Computed values

MgZnTe2 in No. 115, +1.5% biaxial strain in the (100) plane
functional: DFT (LDA)
volume: 29.9 Å^3/atom

Sr2AuSb in No. 225
functional: DFT-r2SCAN
volume: 30.6 Å^3/atom

HfGe2 in P6222
functional: r2SCAN+SOC
volume: 17.6 Å^3/atom
measured: HfGe2 (Cmcm): volume = 18.03 Å³/atom (diffraction)

V3Cr2W7 in Immm
functional: r2SCAN+SOC
calculated band gap: 0.00 eV

AlB2P3 in P3m1
functional: DFT-r2SCAN
calculated minimum vertical band gap: 1.225 eV

InGaSc4N6 in No. 8
functional: vdW-DF-cx
remark: doubtful: it includes the strain energy of another functional's geometry
heat of formation: -1.53 eV/atom

CaPtAgGe2 in No. 22, on the lattice of SrPtAgGe2
functional: PBEsol+SOC
DOS near EF (about ±0.2 eV): 0.470 states/eV per atom

LaO2 in Amm2
functional: DFT-r2SCAN
remark: without LO-TO splitting
maximum zone-center phonon frequency (no LO-TO splitting): 843 cm⁻¹

MgZn3Se3Te in P3m1, -1% biaxial strain in the (11-20) plane
functional: PET-OMAD-S (machine-learned potential)
remark: without LO-TO splitting
maximum zone-center phonon frequency (no LO-TO splitting): 304 cm⁻¹

Sc2S3 in No. 12, -2.25% uniaxial strain along [010]
functional: DFT-PBEsol
calculated band gap: 0.94 eV
measured: unstrained Sc2S3 (Fddd): band gap = 2.8 eV

MnCo2Pt in No. 123
functional: SevenNet-l3i5 (machine-learned potential)
bulk modulus: 145 GPa

LaScNi2Sn2 in P-3m1, at 1 GPa
functional: rev-vdW-DF2
volume: 20.5 Å^3/atom

Pb6S5Te in No. 12
functional: M05-2X
calculated minimum vertical band gap: 3.001 eV

ScZr2Al in No. 123
functional: rVV10
DOS near EF (about ±0.2 eV): 1.005 states/eV per atom

Mg3Zr2 in No. 166, +1% biaxial strain in the (0001) plane
functional: EAM (force field)
volume: 22.9 Å^3/atom

BaSi6N8O in Imm2, -1.2% biaxial strain in the (001) plane
functional: B3LYP
calculated band gap: 6.11 eV